Calculated properties

- TaCo [P4/mmm, No. 123], on the lattice of TaPd: HSE computed band gap 0.00 eV
- ordered HfSe2.5S0.5 [Pm, No. 6]: HSEsol computed band gap 0.91 eV
- CTe2 [P42/mnm]: optB88-vdW computed band gap 0.61 eV
- AlGeTaO6 [P4_2nm, No. 102], +2% uniaxial strain along [001]: r2SCAN0 computed band gap 4.75 eV
- β-yttrium sulfofluoride: GGA-PBEsol computed band gap 2.43 eV
- ZrCuAl [P-62m, No. 189]: HSE computed band gap 0.00 eV
- C2H4N2S2 [P2_1/c, No. 14]: DD-RSH-CAM+SOC computed band gap 4.48 eV
- A15 V3Ir [Pm-3n, No. 223], +2.4% biaxial strain in the (110) plane: GGA-PBEsol computed band gap 0.00 eV; vs observed: unstrained V3Ir (A15, Pm-3n): band gap = 0 eV (a metal, no gap)
- TiRe3S4Se4 [P3m1, No. 156]: PBEsol+DMFT computed band gap 0.00 eV
- cubic Laves phase YCo2 [Fd-3m]: r²SCAN computed band gap 0.00 eV; vs observed: band gap = 0 eV (a metal, no gap)
- ordered In0.875Ga0.125Sb0.625As0.375 [P3m1, No. 156]: GAM computed band gap 0.00 eV
- Cs2ZnCdAs2 [P-4m2]: GGA-PBEsol computed band gap 0.00 eV